First-principles data

HSE06 predicts that S substituting for O (site 3 of 8) in Ti3SeO8 [P1] (1 in 24) has a unit-cell parameter a of 5.248 Å, a unit cell dimension b of 5.392 Å, a lattice parameter c of 6.262 Å, a mean distance between the dopant and its 2 nearest neighbours of 2.341 Å and a relative variation of the volume per atom of 3.477 %. r2SCAN gives Zn6S5Te [C2, No. 5] an average electron effective mass of 0.19 m_0. PET-OMat-S (machine-learned potential) gives the (100) surface of RuPd2NiGe2 [P42/nmc] (3.7 Å film) a surface energy γ of 1.40 J/m2. r2SCAN predicts that the neutral Ba self-interstitial in BaMoSbO6 [P312, No. 149] (supercell of 27 atoms) has a maximum atomic displacement in the host lattice of 1.502 Å. PBEsol predicts that a neutral Ni-on-Sc antisite defect in ScNi3B2 [Imma, No. 74] (36-atom cell, chemical potentials of the pure elements) has a ΔEf of 1.67 eV. r2SCAN+SOC gives the (010) surface of TaNb2 [Cmmm] (13.9 Å film) a calculated bandgap of 0.00 eV. r2SCAN predicts that N on the C site (next to 6 Hf) in Hf2Ti3Al2C3 [R3m, No. 160] (on 1 of 12 sublattice sites) has a N(E) within ~0.4 eV of EF of 0.308 states/eV per atom. SCAN+rVV10 gives a neutral Hf monovacancy in HfRh3B [Pm-3m, No. 221] (35-atom cell, chemical potentials of the pure elements) (remark: doubtful: it includes the strain energy of another functional's geometry) a ΔEf of 4.83 eV. As measured, Pt3Al (P4/mbm) has a formation enthalpy of -280 kJ/mol (quoted from the de Boer 1988 and Pretorius 1991 compilations). LDA predicts that γ′-Pt3Al (remark: doubtful: it includes the strain energy of another functional's geometry) has a ΔHf of -0.71 eV atom⁻¹. HSE06 gives the Pt2CuZn (11-20) surface [R-3m, No. 166] (thickness t = 6.9 Å) a N(E) within ~0.2 eV of EF of 0.478 states/eV per atom. r2SCAN gives S on the P site (8-fold site) in NiZrP2 [P4/nmm, No. 129] (on 1 of 16 sublattice sites) a unit-cell parameter a of 3.609 Å, a lattice parameter c of 8.902 Å, a mean distance between the dopant and its 8 nearest neighbours of 2.694 Å and a relative variation of the volume per atom of 0.304 %. r2SCAN gives F on the O site (2-fold site) in BiO2 [Pnna, No. 52] (on 1 of 32 sublattice sites) a unit-cell parameter a of 5.809 Å, a unit cell dimension b of 12.12 Å, a lattice parameter c of 5.139 Å, a mean distance between the dopant and its 2 nearest neighbours of 2.263 Å and a relative variation of the volume per atom of 1.291 %. MS0 predicts that K2HfTiS4 [P2/m, No. 10] has a N(E) within ~0.4 eV of EF of 0.537 states/eV per atom. r2SCAN gives a substitutional Mo dopant in Au [Fm-3m, No. 225] (on 1 of 27 sublattice sites) an energy of substitution of 1.35 eV. HSE06 predicts that the Mg4Ag3Sn (11-20) surface [R-3m, No. 166] (thickness t = 4.7 Å) has a N(E) within ~0.2 eV of EF of 0.300 states/eV per atom. HSE06 gives the Ti2RuB2 (100) surface [P4/mbm, No. 127] (thickness t = 5.8 Å) (remark: doubtful) a workfunction of 3.79 eV. RS-DDH predicts that In substituting for Ti (site 2 of 2) in Sr2Ti3O8 [C2/m] (1 in 6) has a calculated highest occupied to lowest unoccupied eigenvalue gap of 2.673 eV, a total magnetic moment per cell of 1 μB and a maximum local spin moment of 0.498 μB. revTPSS gives Pb substituting for Al in Sr2CaPt7Al2 [R-3m] (25% Pb) a N(E) within ~0.4 eV of EF of 0.408 states/eV per atom. TASK predicts that Li6TaNbO8 [Pm, No. 6] (remark: doubtful) has a mh* (harmonic average over directions) of 4.193 m_0. r2SCAN gives Hf on the Ti site (site 2 of 2) in Ti3C2N [C2/m, No. 12] (on 1 of 15 sublattice sites) a N(E) within ~0.4 eV of EF of 0.252 states/eV per atom. r2SCAN gives the TiNb2Mo3 (010) surface [Amm2, No. 38] (thickness t = 6.8 Å) a N(E) within ~0.2 eV of EF of 1.223 states/eV per atom. PBEsol predicts that the VPtGa (100) surface [I4mm, No. 107] (thickness t = 9.7 Å) has a N(E) within ~0.2 eV of EF of 0.596 states/eV per atom. r2SCAN+D3(BJ)-ATM gives CuZrF6 [C2/m, No. 12] a maximum local spin moment of 0.831 μB. HSE06 gives Zn on the Tl site in Tl2AlF5 [Cmcm, No. 63] (on 1 of 8 sublattice sites) an energy of substitution of 1.66 eV.